According to SevenNet-l3i5 (machine-learned potential), BaSrPtZn (R3m, no. 160) (remark: without LO-TO splitting) has a highest optical phonon frequency at Γ of 165 cm^-1.

At the r2SCAN meta-GGA level, CaMgAu2 (P4/mmm) (+2.4% shear strain between [100] and [001]) (remark: without LO-TO splitting) shows a highest optical phonon frequency at Γ of 243 cm^-1.

According to SevenNet-0 (machine-learned potential), YCd2BiO6 (R3) (remark: without LO-TO splitting) has a highest optical phonon frequency at Γ of 593 cm^-1.

According to r2SCAN meta-GGA, ordered Cd0.2Zn0.8S0.2Se0.8 (I-4m2, no. 119) (remark: without LO-TO splitting) has a highest optical phonon frequency at Γ of 296 cm^-1.

At the DFT (PBEsol) level, RuIn2 (P4/mmm, no. 123) (remark: without LO-TO splitting) shows a highest optical phonon frequency at Γ of 231 cm^-1.

At the r2SCAN meta-GGA level, CrNi5 (F-43m, no. 216) (remark: not the ground state; without LO-TO splitting) shows a highest optical phonon frequency at Γ of 424 cm^-1.

At the PET-MAD-S 1.6 (machine-learned potential) level, TiGe (Pnma, no. 62) (remark: without LO-TO splitting) shows a highest optical phonon frequency at Γ of 287 cm^-1.

At the PBEsol+D3(BJ) level, AgCl (silver chloride) (P63/mmc, no. 194) (remark: without LO-TO splitting) shows a highest optical phonon frequency at Γ of 244 cm^-1. In the lab, AgCl (Fm-3m) shows a highest zone-centre phonon of 105 cm⁻¹ (290 K, far-infrared reflection).

At the DFT (PBEsol) level, BaLa3Al8 (P3m1, no. 156) (remark: without LO-TO splitting) shows a highest optical phonon frequency at Γ of 296 cm^-1.

At the DFT-LDA level, HgNi (Pm-3m, no. 221) (remark: without LO-TO splitting) shows a highest optical phonon frequency at Γ of 192 cm^-1.

According to rVV10, Fr4ZnAs2 (R-3m, no. 166) (remark: without LO-TO splitting) has a highest optical phonon frequency at Γ of 296 cm^-1.

According to PET-MAD-S 1.6 (machine-learned potential), LaZnSi (Pmmm) (remark: without LO-TO splitting) has a highest optical phonon frequency at Γ of 353 cm^-1.

According to PET-OMAD-S (machine-learned potential), ordered Mg0.2Cd0.8Se (I-4, no. 82) (remark: without LO-TO splitting) has a highest optical phonon frequency at Γ of 270 cm^-1.

At the DFT (PBEsol) level, RbNaZnS2 (C2/c, no. 15) (shear strain of +1.8% between the [010] and [100] directions) (remark: without LO-TO splitting) shows a highest optical phonon frequency at Γ of 326 cm^-1.

At the r2SCAN meta-GGA level, zincblende boron phosphide (F-43m, no. 216) (under uniaxial strain of -3.6% in the [001] direction) (remark: without LO-TO splitting) shows a highest optical phonon frequency at Γ of 839 cm^-1. When unstrained BP (zinc blende, F-43m) is measured, the highest zone-centre phonon is 794 cm⁻¹ (300 K, Raman scattering).

According to HSEsol+SOC, IrPSe (P213) (remark: without LO-TO splitting) has a highest optical phonon frequency at Γ of 438 cm^-1.

According to PET-OMat-S (machine-learned potential), LiCd2GaS4 (I-42m, no. 121) ((001)-plane biaxial strain: -3%) (remark: without LO-TO splitting) has a highest optical phonon frequency at Γ of 356 cm^-1.

At the HSE06 hybrid DFT level, rock-salt InN (Fm-3m) (+0.5% uniaxial strain along [111]) (remark: without LO-TO splitting) shows a highest optical phonon frequency at Γ of 277 cm^-1. Experimentally, InN (F-43m) has a highest zone-centre phonon of 457 cm⁻¹ (film, Raman scattering).

According to PET-OMat-S (machine-learned potential), HfO2 (hafnium oxide) (C2/m, no. 12) (remark: without LO-TO splitting) has a highest optical phonon frequency at Γ of 774 cm^-1. Measurements on HfO2 (monoclinic, P21/c) find a highest zone-centre phonon of 774 cm⁻¹ (highest Raman-active mode, Raman spectroscopy).

At the DFT (PBEsol) level, ZnIr2Sn2 (P-3m1, no. 164) (remark: without LO-TO splitting) shows a highest optical phonon frequency at Γ of 194 cm^-1.

According to DFT (PBEsol), SrPb5Te6 (C2/m, no. 12) (remark: without LO-TO splitting) has a highest optical phonon frequency at Γ of 125 cm^-1.

According to HSE03, MoSi2-type Ti2Pd (I4/mmm, no. 139) (remark: without LO-TO splitting) has a highest optical phonon frequency at Γ of 327 cm^-1.

At the DFT (PBEsol) level, CoNi2CuAl4 (Pmmm) (remark: without LO-TO splitting) shows a highest optical phonon frequency at Γ of 373 cm^-1.

At the HISS level, K2CuF2Br2 (C2/m) (remark: without LO-TO splitting) shows a highest optical phonon frequency at Γ of 545 cm^-1.